Simulation summary

With r2SCAN meta-GGA, we obtain for Fe5SiB2 [I4/mcm] a magnetization M of 1.41 μB/atom. In experiments on it, the saturation moment per atom is 1.169 μB (tetragonal Cr5B3-type, powder, 10 K, M(H) magnetisation). Calculations on Hf2Ba3O7 [I4/mmm, No. 139] with B3LYP yield a magnetization M of 0.00 μB/atom.